Computed values

fluorite-type nickel disilicide was studied in PBE, where its lowest optical-branch frequency at the BZ center (negative for an imaginary mode) equals 303.8 cm^-1.
PdNi (Pmmn) (spins alternating (110) planes) was studied in revPBE (remark: doubtful: it includes the strain energy of another functional's geometry), where its total energy relative to the FM-initialised calculation equals 90.93 meV per Ni atom.
Within PBE, aluminum arsenide is found to have a volume per atom of 24 Å^3/atom. As measured, it has a volume of 22.67 Å³/atom (diffraction).
TiNb$_{2}$TaO$_{8}$ (Pm) was studied in LDA (remark: doubtful: it includes the strain energy of another functional's geometry), where its enthalpy of formation equals -3.0 eV/atom.
zirconium carbide (P6$_{3}$/mmc) (at 15 GPa) was studied in PET-OMat-S (machine-learned potential) (remark: without LO-TO splitting), where its top zone-centre optical mode equals 636 cm^-1.
xenotime-type scandium phosphate was studied in PBE, where its volume per atom equals 11 Å^3/atom. In experiments on it, the volume is 10.43 Å³/atom (diffraction).
Cu$_{2}$AlSe$_{2}$ (I4/mmm) (on the lattice of Cu2TlSe2) was studied in PBE, where its density of states N(E) averaged over approximately E$_{F}$ ± 0.2 eV equals 0.515 states/eV per atom.
MoWSe4 (P-3m1) (-1.2% uniaxial strain along [11-20]) was studied in PBE+D3(BJ), where its average lateral strain equals 0.210 %.
Within PBE, alpha-silicon nitride (+2.4% biaxial strain in the (11-20) plane, other dimensions held) is found to have a m$_{h}$* (harmonic average over directions) of 1.516 m_0 and an average in-plane normal stress (+ tensile, − compressive) of 11.87 GPa.
RbCeOSe (Pmm2) was studied in PBEsol, where its magnetic moment per atom equals 0.2 Bohr magnetons per atom.
Au2Ga (I4/mmm) was studied in r2SCAN, where its density ρ equals 15.03 g/cm^3, its ⟨d$_{NN}$⟩ equals 2.787 Å, its length of lattice vector a equals 3.400 Å, its c-axis length equals 8.862 Å and its mean distance between the gallium site and the 14 closest atoms equals 2.996 Å.
CuFeP$_{2}$O$_{7}$ (C2) was studied in MACE-MPA-0 (machine-learned potential), where its lowest optical-branch frequency at the BZ center (negative for an imaginary mode) equals 69.96 cm^-1.